At the DFT (PBE) level, ZrHfSiO6 in P3m1 (fixed HfZrTiO6 cell) shows a computed smallest direct gap of 2.499 eV.
According to GFN1-xTB (tight binding), GeSi5C6 in P3m1 (fixed SnSi5C6 cell) has a directionally averaged hole effective mass (harmonic mean) of 0.945 m0.
At the HSE06+D3(BJ) level, Cu2InAlO4 in P2/m shows a computed band gap of 2.52 eV.
According to DFT (PBE), W3TaSi8 in I4/mmm has an elastic constant C33 of 497.0 GPa, an elastic constant C44 of 196.3 GPa, a ν (Hill average) of 0.189, a longitudinal sound speed in the polycrystalline material of 6.691 km/s, a shear sound speed (polycrystalline) of 4.144 km/s and a Debye temperature from elastic wave velocities of 565.5 K.
According to DFT (PBEsol), Al6GaScN8 in C2/m (under biaxial strain of +1.5% in the (100) plane) has an electron effective mass m* of 0.67 m0.
At the GFN1-xTB (tight binding) level, Ge3Si2C7 in Cm (under biaxial strain of +1.2% in the (100) plane) shows a computed band gap of 0.00 eV.
According to DFT-LDA, SnSrS2 in P2_1/c has a computed band gap of 1.03 eV.
At the DFT (PBEsol) level, sphalerite-type CdTe (remark: without LO-TO splitting) shows a highest-frequency Γ mode without LO–TO splitting of 142 cm-1. Experiment gives it a highest zone-centre phonon of 141 cm⁻¹ (Raman scattering).